Simulation summary

cadmium hafnate (CdHfO3) in C2/m; SevenNet-0 (machine-learned potential); heat of formation -2.5 eV per atom
AlGa2PAs2 in Imm2, (010) slab, 8.0 Å film; GGA-PBE; electron affinity (EA) 4.0 eV
hexagonal zinc telluride in P6_3mc, (10-10) slab, 3.7 Å film; GGA-PBEsol; E_surf 0.3 J/m^2; vs experiment: ZnTe (F-43m): surface energy 0.56 J/m² ((110) face, fracture energy, fracture experiments)
ZnCuAgPt in Pmm2, (110) slab, 4.5 Å film; GGA-PBEsol; E_surf 1.3 J/m^2
ordered SrHf0.5Zr0.5O3 in I4/m, (100) slab, 5.7 Å film; r²SCAN (remark: doubtful: it includes the strain energy of another functional's geometry); E_surf 1.2 J/m^2
aluminum nitride (AlN) in F-43m, neutral missing Al atom (v_Al), 54-atom cell; r²SCAN; mean outward relaxation of the nearest neighbours around the defect 0.206 angstrom; maximum host-atom displacement 0.206 angstrom
Al6PSb2As3 in Pm; PET-OMat-S (machine-learned potential); heat of formation -0.4 eV per atom
ordered Cs0.5Rb0.5Cl0.75Br0.25 in Pmm2, neutral native Rb interstitial (Rb_i), under +0.8% of biaxial strain in the (100) plane ({110} on the underlying tetragonal axes), 32-atom cell; PBE+D3 (remark: doubtful); total magnetization of the cell 0.000 μ_B; max. atomic spin moment m_s 0.000 μ_B
hexagonal close-packed palladium; GGA-PBE; mean atomic volume 15 A^3/atom; vs experiment: Pd (Fm-3m): volume 14.75 Å³/atom (diffraction)
scotlandite (lead(II) sulfite), (010) slab, 10.8 Å film; DFT-LDA; IP 6.1 eV
Ru2NbTi in P4/mmm, (110) slab, 8.6 Å film; GGA-PBEsol (remark: doubtful); density of states within about 0.2 eV of the Fermi energy 0.767 states/eV per atom
FeCo2Si in Fm-3m; DFT-LDA (remark: doubtful); density of states within about 0.2 eV of the Fermi energy 1.082 states/eV per atom; spin polarization near the Fermi level -62.15 %